Calculations on CdAg2SnTe4 (I-42m) with MACE-MPA-0 (machine-learned potential) yield a lowest zone-center optical phonon frequency (negative if imaginary) of 31.66 cm^-1.
Calculations on Ta2RuNiSn2 (I-42d) with DFT (PBEsol) yield a lowest zone-center optical phonon frequency (negative if imaginary) of 85.15 cm^-1.
Calculations on monoclinic wolframite-type CuWO4 (+3% biaxial (010) strain at constant perpendicular cell length) with PET-OMat-S (machine-learned potential) (remark: not the ground state) yield a lowest zone-center optical phonon frequency (negative if imaginary) of 69.87 cm^-1.
Calculations on ZrAs2O6F2 (P-3m1) (at 6 gigapascals) with rVV10 (remark: doubtful: two programs disagree under rVV10) yield a lowest zone-center optical phonon frequency (negative if imaginary) of 44.69 cm^-1.
Calculations on AgCuGa2O4 (P-6m2) (at 4.5 gigapascals) with PBEsol+U yield a lowest zone-center optical phonon frequency (negative if imaginary) of 35.10 cm^-1.
Calculations on TiSe2 (P63mc) (+1.6% biaxial strain in the (0001) plane) with r²SCAN+D3(BJ) yield a lowest zone-center optical phonon frequency (negative if imaginary) of 22.22 cm^-1.
With DFT (PBEsol), we obtain for MoFe2InN (P4/mmm) a lowest zone-center optical phonon frequency (negative if imaginary) of 115.4 cm^-1.
Calculations on Ta2WNi (P4/mmm) with DFT (PBEsol) yield a lowest zone-center optical phonon frequency (negative if imaginary) of 96.48 cm^-1.
Calculations on PbS (P4/nmm) with DFT-LDA yield a lowest zone-center optical phonon frequency (negative if imaginary) of 59.14 cm^-1.
Experimentally, WSe2 (P63/mmc) at ambient pressure has a thermal conductivity of 2.45 W/(m K) (along c, 295 K, time-domain thermoreflectance) and a thermal conductivity of 40 W/(m K) (in the basal plane, 295 K, time-domain thermoreflectance). With r²SCAN+D3(BJ), we obtain for 2H-WSe2 (P63/mmc) (at 1.5 gigapascals) a lowest zone-center optical phonon frequency (negative if imaginary) of 27.00 cm^-1, an average lattice thermal conductivity at 300 K of 41.65 W/m-K, a κL perpendicular to c at 300 K of 59.82 W/m-K, a phonon thermal conductivity along the c-axis at 300 K of 5.320 W/m-K and an average lattice thermal conductivity of the isotopically pure crystal at 300 K of 45.19 W/m-K.
Calculations on Sn2PbSi (I-42d) (uniaxial strain ∥ [110]: +2%) with DFT (PBEsol) yield a lowest zone-center optical phonon frequency (negative if imaginary) of 29.13 cm^-1.
Calculations on Ta4NbW5 (P4/mmm) with HSE06 hybrid DFT yield a lowest zone-center optical phonon frequency (negative if imaginary) of 32.50 cm^-1.